At the DFT-LDA level, rhombohedral Rb₂Sn₂O₃ (R3̄m) (shear strain of +2.4% between the [11̄00] and [0001] directions) shows a calculated bandgap of 0.94 eV.
According to r2SCAN meta-GGA, orthorhombic Si₁₃C (Imm2) has a maximum distance from Si to its first-shell neighbors of 2.376 Å.
According to MACE-MPA-0 (machine-learned potential), tetragonal MgSc₂CSn (P4/mmm) has a GH of 68.61 GPa, a Young's modulus E in the Hill approximation of 163.7 GPa, an elastic tensor component C11 of 182.3 GPa, an elastic tensor component C12 of 47.68 GPa, an elastic tensor component C13 of 44.92 GPa and an elastic tensor component C33 of 161.9 GPa.
As measured, C2N2S2Se (Pnma) has a volume of 20.39 Å³/atom (diffraction). According to HSE06+D3(BJ), orthorhombic C₂N₂S₂Se (Pnma) has a volume per atom of 19.1 Å3/atom.
According to DFT (PBEsol), orthorhombic Ru₂Ni₃ (Immm) has a volume per atom of 11.6 Å3/atom.
According to r2SCAN+rVV10, monoclinic Co₃NiGe₄ (C2/m) has an E_f of -0.12 eV per atom.
At the LAK level, trigonal Mg₃Pd₄Cd₂ (P3̄m1) shows an average DOS within approximately ±0.2 eV of the Fermi level of 0.327 states/eV per atom.
At the BEEF-vdW level, tetragonal RhCuSn₃ (I4mm) (keeping the RhCuAl₃ lattice) shows an average DOS within approximately ±0.2 eV of the Fermi level of 0.471 states/eV per atom.